First-principles data

Task: estimate the PET-OMat-S (machine-learned potential) result for CoNi$_2$Cu$_3$ in Cm, no. 8.
Answer: formation energy 0.15 eV per atom

Q: What does PBE+U give for Eu$_3$Ag$_3$Sb$_4$ in I$\bar{4}$3d, no. 220?
A: The maximum spin magnetic moment on a single atom is 6.730 Bohr magnetons.

Task: estimate the DFT-LDA result for BaAg$_2$Ga in R$\bar{3}$m, no. 166 (biaxially strained by +1.5% in the (0001) plane, cell otherwise fixed).
Answer: electronic DOS in a window of about ±0.2 eV centered on the Fermi energy 0.559 states/eV per atom

Task: estimate the PBEsol+D3(BJ) result for NaSn$_5$ in P$\bar{4}$2$_1$m, no. 113.
Answer: electronic DOS in a window of about ±0.4 eV centered on the Fermi energy 0.250 states/eV per atom

Task: estimate the DFT (r2SCAN) result for MgCdZnO$_3$ in P2$_1$, no. 4 ((001) biaxial strain, ε = -1.5%) (remark: doubtful).
Answer: hole effective mass m$_h$* harmonically averaged over directions 0.878 m_e

Q: What does DFT (PBEsol) give for α-GeTe?
A: The computed smallest direct gap is 0.527 eV.

Task: estimate the GW (G0W0@PBE) result for Hf3S5Se in P3m1.
Answer: computed E$_g$ 1.22 eV
In experiments on Hf3S5Se (alloy, P-3m1), the band gap is 1.73 eV (300 K, optical absorption edge).

Q: What does DFT (PBEsol) give for Pt$_2$AuAg in P2/m, no. 10 ((001) biaxial strain, ε = -1.5%)?
A: The electronic DOS in a window of about ±0.2 eV centered on the Fermi energy is 0.452 states/eV per atom, the strain-induced change in total energy is 8.432 meV/atom and the mean in-plane stress σ$_∥$ (positive = tensile) is -6.024 GPa.